Computed values

When Li2MgBrCl3 (space group Amm2) is calculated with BLYP, the m_e* is 0.38 m_0. We ran SevenNet-l3i5 (machine-learned potential) on WV2 (space group Fd-3m) (remark: without LO-TO splitting) and found that its highest-frequency Γ mode without LO–TO splitting is 185 1/cm. When Ti3S4Se2 (space group P3m1) is calculated with LDA (remark: doubtful: it includes the strain energy of another functional's geometry), the enthalpy of formation is -1.36 eV per atom. We ran EAM (force field) on TaPd3 (space group Pmmn) (on the lattice of TaNi3) and found that its lowest optical-branch frequency at the BZ center (negative for an imaginary mode) is 119.7 1/cm. In the lab, Al2Se3 (defect wurtzite, P63mc) shows a density of 3.91 g/cm³. We ran HSE06+D3 on dialuminum triselenide (space group R-3m) and found that its density is 4.489 g/cm^3, its mean distance to the closest neighbouring atom is 2.492 angstrom, its a-axis length is 3.649 angstrom, its c is 28.00 angstrom and its average distance from the Al site to its 6 nearest neighbors is 2.586 angstrom. When LiGaSSe (space group I212121) is calculated with PBEsol+D3 (remark: without LO-TO splitting), the highest-frequency Γ mode without LO–TO splitting is 417 1/cm. When perite (PbBiO2Cl) is calculated with r²SCAN (remark: without LO-TO splitting), the highest-frequency Γ mode without LO–TO splitting is 540 1/cm. Experimentally, unstrained NbTe2 (monoclinic distorted 1T, C2/m) has a highest zone-centre phonon of 254.1 cm⁻¹ (Raman spectroscopy). When 1T-niobium(IV) telluride (-1.5% uniaxial strain parallel to [1-100]) is calculated with r2SCAN+D3(BJ) (remark: without LO-TO splitting), the highest-frequency Γ mode without LO–TO splitting is 267 1/cm. When Fr2CuAgS4 (space group Amm2) is calculated with HSE06, the density is 4.007 g/cm^3, the mean distance to the closest neighbouring atom is 2.572 angstrom, the a-axis length is 6.906 angstrom, the cell length b is 6.290 angstrom, the c is 14.23 angstrom and the mean interatomic distance between sulfur and its 2 nearest neighbouring atoms is 2.281 angstrom. When SrH2PbO2BrCl (space group Cm) (+2% uniaxial strain parallel to [100]) is calculated with r²SCAN, the longest Sr–X distance (X = first-shell neighbor) is 2.559 angstrom and the average transverse strain is -0.485 %. When Hf2Ir2BiSb (space group P-4m2) is calculated with HSE06, the atomic volume is 21.2 Å³/atom. When CdAgCl3 (space group P-31m) is calculated with HSE06, the calculated band-gap energy is 3.72 eV. We ran PET-OMat-S (machine-learned potential) on Ba4AuZn (space group P4/mmm) and found that its bulk modulus B_0 is 16 GPa. We ran r²SCAN on VMoO2 (space group R-3m) (remark: without LO-TO splitting) and found that its highest-frequency Γ mode without LO–TO splitting is 622 1/cm. We ran r2SCAN+D3(BJ) on ordered KSe0.5S0.5 (space group P6_3mc) and found that its m_e* is 0.59 m_0. We ran LDA on LiAuS (space group Cmcm) and found that its lowest optical-branch frequency at the BZ center (negative for an imaginary mode) is 41.57 1/cm, its ⟨ε_∞⟩ is 7.448 and its static refractive index n(0) averaged over directions is 2.729.